DFT results

With SevenNet-l3i5 (machine-learned potential), we obtain for trigonal Ni2Ge3 (space group P-3m1) (remark: without LO-TO splitting) a highest zone-center phonon frequency of 213 cm⁻¹. Calculations on an O substitutional on N in rhombohedral Zr3CN (space group R3c) (1 in 6) with r²SCAN (remark: doubtful: it includes the strain energy of another functional's geometry) yield a substitution energy of -2.08 eV. Calculations on a sheet of monoclinic NbSSe (space group Pm) (2 layers) with DFT-LDA yield a calculated band gap of 0.00 eV. Calculations on neutral interstitial Li in rhombohedral Mg4ZnO5 (space group R-3m) (40-atom cell) with GGA-PBEsol yield a largest shift of a host atom of 0.265 Å. Calculations on a sheet of AlB3P4 with GGA-PBEsol (remark: doubtful: the cell and its end members may not have kept one structure) yield an energy of mixing from BP and AlP as such sheets of 196.4 meV/atom. Calculations on Ga substituting for Sn in a sheet of HfSnMoS6 (1 in 4) with r²SCAN (remark: doubtful) yield an electron affinity of 5.64 eV. With r²SCAN, we obtain for the (010) facet of orthorhombic Hf2CN (space group Pmmn) (9.2 Å film) a density of states within about 0.2 eV of the Fermi level of 0.111 states/eV per atom. With r²SCAN+rVV10, we obtain for a N substitutional on O (site 2 of 3) in triclinic MnAlO3 (space group P-1) (1 in 18) a net spin moment of the cell of 1 μB and a largest spin moment on one atom of 3.219 μB. Calculations on monoclinic PbSnI4 (space group P2/m) with PBE+D3(BJ) yield a lowest optical phonon at the zone centre (negative if imaginary) of 32.78 cm⁻¹. With r²SCAN, we obtain for the (11-20) facet of rhombohedral MgSnN2 (space group R3m) (8.4 Å film) (remark: doubtful: it includes the strain energy of another functional's geometry) a surface energy of 1.55 J/m². Calculations on a Sn substitutional on In in trigonal In2GaTe3 (space group P-3m1) (25% Sn) with r²SCAN yield a lattice constant a of 4.359 Å, a lattice constant c of 10.62 Å, a mean distance from the doped site to its 6 nearest neighbours of 3.152 Å and a change in volume per atom of 1.532 %. Calculations on the (100) facet of tetragonal PdNiGe (space group P4/nmm) (9.1 Å film) with MACE-MPA-0 (machine-learned potential) yield a surface energy of 1.36 J/m². Calculations on a (111) film of LiCd (about 8 Å thick, with In for the outermost Cd) with GGA-PBE yield a density of states within about 0.2 eV of the Fermi level of 0.434 states/eV per atom. With r²SCAN, we obtain for tetragonal Zr2Fe a lattice constant a of 6.226 Å, a lattice constant c of 5.748 Å, a density of 7.104 g/cm³, a mean distance to the nearest neighbour of 2.698 Å and a shortest distance between two atoms of 2.698 Å. Experiment gives it a = 6.385, c = 5.596 Å (diffraction). Calculations on the (110) surface of B2 CoAl (space group Pm-3m) (8.0 Å film) with PET-OMat-S (machine-learned potential) yield a surface energy of 2.10 J/m². With HSE06@PBE, we obtain for delafossite AgAlO2 (space group R-3m) a calculated widest gap near the Fermi level of 2.737 eV and a calculated gap between filled and empty levels of 2.737 eV. As measured, it has an optical gap of 3.6 eV (powder, diffuse reflectance). With GGA-PBE, we obtain for a neutral vacant Ge site (site 3 of 4) in monoclinic Ge2Si5 (space group Cm) (42-atom cell, Ge-rich) a formation energy of 3.19 eV. Calculations on Sb substituting for Se in CdHgSSe (space group P3m1) (1 in 9) with GGA-PBE (remark: doubtful) yield a net spin moment of the cell of 0.439 μB and a largest spin moment on one atom of 0.135 μB. With GGA-PBEsol, we obtain for the (11-20) facet of trigonal Al2AsSb (space group P3m1) (4.2 Å film) an electron affinity of 3.83 eV. With GGA-PBEsol, we obtain for MgCu2-type SrAl2 (space group Fd-3m) a density of states within about 0.4 eV of the Fermi level of 0.505 states/eV per atom. Calculations on a neutral vacant F site in rutile MgF2 (under -1.6% of biaxial strain in the (001) plane, 24-atom cell) with GGA-PBE yield a net spin moment of the cell of 1 μB and a largest spin moment on one atom of 0.040 μB. Calculations on Ga substituting for Al (site 2 of 4) in TiTaAl4 (space group Amm2) (1 in 24) with GGA-PBE yield a density of states within about 0.4 eV of the Fermi level of 0.419 states/eV per atom. With GGA-PBEsol, we obtain for a sheet of PbBi2Te4 a hole mass (harmonic mean over directions) of 0.246 m_e. Calculations on Ru2ZnSi (space group P4/mmm) with DFT-LDA yield a density of states within about 0.4 eV of the Fermi level of 0.742 states/eV per atom. Calculations on a sheet of Bi2Sb2SeTe5 (space group Cm) (1 layer) with PBE+D3 yield an electron affinity of 4.14 eV. With r²SCAN, we obtain for a neutral vacant Ni site in B20 NiSi (space group P213) (32-atom cell) a density of states within about 0.4 eV of the Fermi level of 0.343 states/eV per atom. With RPBE, we obtain for the (100) facet of tetragonal YSc2InN4 (space group I4/mmm) (4.6 Å film) a calculated smallest direct gap of 1.349 eV. Calculations on SnPb3SeS3 (space group Pm-3m) with DFT-LDA yield a formation energy of -0.53 eV per atom. With GGA-PBE, we obtain for a neutral W vacancy in WZrSeTe3 (space group P3m1) (24-atom cell) a density of states within about 0.4 eV of the Fermi level of 0.642 states/eV per atom. With r²SCAN0, we obtain for a neutral vacant S site (site 3 of 3) in trigonal SnGeS3Se (space group P3m1) (24-atom cell) a calculated widest gap near the Fermi level of 1.516 eV and a calculated gap between filled and empty levels of 1.516 eV. With r²SCAN, we obtain for the (110) facet of zinc blende AlAs (10.1 Å film) a calculated smallest direct gap of 1.600 eV. Measurements on bulk AlAs (zincblende, F-43m) find a smallest direct gap of 3.03 eV (300 K, excitonic gap, photoluminescence). Calculations on the (010) surface of Fe2Co2PtNi (space group Amm2) (7.3 Å film) with GGA-PBEsol yield a surface energy of 2.71 J/m².